Computed values

HSE06 run on As2O2S (Pmn21) finished: calculated smallest direct gap = 4.03 eV
r2SCAN+rVV10 run on HfSiS3 (P21/m) finished: net spin moment = 0.00 μ_B/atom
r2SCAN+rVV10 run on Li2CN2 (Pnnm) finished: mean atomic volume = 10.2 Å3/atom [measured: Li2CN2 (I4/mmm): volume 11.78 Å³/atom (diffraction)]
r2SCAN+U run on sodium iron platinum oxide (NaFePt2O6) (P21/m) finished: calculated Eg = 1.22 eV
r2SCAN+U run on lithium manganese fluoride (Li4Mn3F12) (R-3) finished: mean atomic volume = 10.5 Å3/atom
r2SCAN+rVV10 run on potassium vanadium bromide (KVBr3) (P63/mmc) finished: maximum local moment m_max = 2.47 μ_B, spontaneous magnetization = 0.00 T, min(E_non-FM) − EFM = -134 meV per magnetic atom
r²SCAN run on barium lanthanum sulfide (BaLa2S4) (I-42d) finished: theoretical density = 5.01 g/cc, E_coh per atom = 5.58 eV/atom [measured: BaLa2S4 (Th3P4 type, I-43d): density 5.09 g/cm³ (X-ray density)]
r²SCAN run on cesium aluminum oxide (Cs3AlO3) (P21/c) finished: net spin moment = 0.00 μ_B/atom
r²SCAN run on BaSr2WO6 (I-4) finished: theoretical density = 6.44 g/cc, E_compound − E_competing phases = 26 meV per atom, E_coh per atom = 6.03 eV/atom
r2SCAN+rVV10 run on KTeO3 (R3) finished: theoretical density = 4.43 g/cc, E_coh per atom = 3.80 eV/atom
r²SCAN run on Mn5Ge3N8 (P-4) finished: E_compound − E_competing phases = 56 meV per atom, D(EF) = 0.11 per eV per atom
PBE run on CsIF6 (R-3) finished: net spin moment = 0.00 μ_B/atom
r²SCAN run on MgFe2Al5 intermetallic (Pnnm) finished: maximum local moment m_max = 1.62 μ_B, spontaneous magnetization = 0.27 T, unsigned degree of spin polarisation at EF = 76 %, min(E_non-FM) − EFM = 35 meV per magnetic atom
r²SCAN run on RhGaAl intermetallic (C2221) finished: mean atomic volume = 15.7 Å3/atom
r²SCAN run on CuNi(TeO3)2 (P21/m) finished: ΔEf = -0.99 eV/atom
HSE06 run on barium cadmium tantalum oxide (Ba3CdTa2O9) (P-3m1) finished: calculated Eg = 5.16 eV
r²SCAN run on Ca2Ni3Cu (R-3m) finished: theoretical density = 5.74 g/cc, E_compound − E_competing phases = 5 meV per atom, E_coh per atom = 3.78 eV/atom, D(EF) = 0.71 per eV per atom
r2SCAN+rVV10 run on VBO4 (I-4) finished: mean atomic volume = 13.3 Å3/atom
HSE06 run on Cs2AuO2I (Cmcm) finished: calculated Eg = 3.30 eV
r²SCAN run on YGa intermetallic (Pnma) finished: mean atomic volume = 23.8 Å3/atom [measured: YGa (Cmcm): volume 23.79 Å³/atom (diffraction)]
r²SCAN run on KTi4C2O3 (P63/mmc) finished: calculated Eg = 0.00 eV
LDA run on NaLiSi2 (C2/c) finished: mean atomic volume = 19.6 Å3/atom
r²SCAN run on Mg2Zr7Pt (P4mm) finished: mean atomic volume = 21.9 Å3/atom
r²SCAN run on Ca2Pt2In intermetallic (C2/c) finished: net spin moment = 0.00 μ_B/atom
r²SCAN run on cesium silver gold telluride (CsAgAu2Te2) (C2/m) finished: net spin moment = 0.00 μ_B/atom
r2SCAN+rVV10 run on potassium terbium sulfide (KTbS2) (R-3m) finished: mean atomic volume = 25.6 Å3/atom [measured: volume 25.94 Å³/atom (295 K, diffraction)]
r2SCAN+rVV10 run on CuAu-ordered Ga2SbAs finished: net spin moment = 0.00 μ_B/atom
r2SCAN+rVV10 run on PtTeS (P63/mmc) finished: mean atomic volume = 25.4 Å3/atom
PBE run on Fe2OBr4 (P1) finished: maximum local moment m_max = 3.51 μ_B, spontaneous magnetization = 0.00 T
r2SCAN+rVV10 run on copper molybdenum chloride (Cu3MoCl6) (R-3) finished: maximum local moment m_max = 1.88 μ_B, spontaneous magnetization = 0.00 T, min(E_non-FM) − EFM = -261 meV per magnetic atom
PBE against the same structure run on LiLuO2 (P21/c), compare: structure finished: E_PBE − E_PBE(lower structure in the trial's report) = 59 meV per atom
r²SCAN run on strontium vanadium hydride (SrV2H6) (Fd-3m) finished: ΔEf = -0.42 eV/atom